Calculated properties

formula  space group  system  theory  calculated band-gap energy [eV]  measured
zinc-blende GaSb  F-43m  at 3 GPa  DFT-HSE06  1.06  GaSb (cubic, F-43m) at ambient pressure: band gap 0.72 eV (300 K)
tetragonal ordered HgS0.75Se0.25  I4/mmm  with the lattice vectors of Cd4S3Se  mBEEF  0.00  -
monoclinic ordered ZnSe0.6Te0.4  C2/m  with the lattice vectors of Sn5Se3Te2  HSEsol  1.19  -
orthorhombic MgZn3Se3Te  Pmm2  with the lattice vectors of CdZn3Se3Te  DFT-HSE06  2.08  -
trigonal Pb2Sn2ZnTe5  P3m1  -  DFT-HSE06  0.93  -
TiS2  P63mc  +1.6% biaxial strain in the (0001) plane  DFT (LDA)  0.00  TiS2 (P-3m1): band gap 0.3 eV (give or take 0.1, an indirect gap, at an unstated temperature, by angle-resolved photoemission, on a nearly stoichiometric sample)
orthorhombic Ta2O5  Pmmn  under uniaxial strain of +1.5% in the [010] direction  MN15  5.54  unstrained Ta2O5 (phase not stated): band gap 4.1 eV (approximate value)
rhombohedral CuSnGe2O6  R3  -  DFT-HSE06  0.00  -
monoclinic Ca2P2O7  C2/m  -  DFT-r2SCAN  5.97  Ca2P2O7 (phase not stated): optical gap 8.3 eV
rhombohedral ZrTe2  R-3m  -  HISS+SOC  0.00  -
orthorhombic RhCu2Al4  Cmmm  -  DFT-HSE06  0.00  -
orthorhombic SnO2  Pbca  -  DFT-HSE06  3.11  SnO2 (phase not stated): band gap 3.6 eV (macroscopic bulk)
rhombohedral Rb2K2BeAs2  R-3m  -  SCAN  1.06  -
rhombohedral Na7TaO6  R3  -  evGW0@r2SCAN  5.09  -
InGeTe3  R-3  -  r2SCAN+D3(BJ)  0.90  -
orthorhombic Hf2ZrVN4  Pmmm  -  r2SCAN+D3(BJ)  0.00  -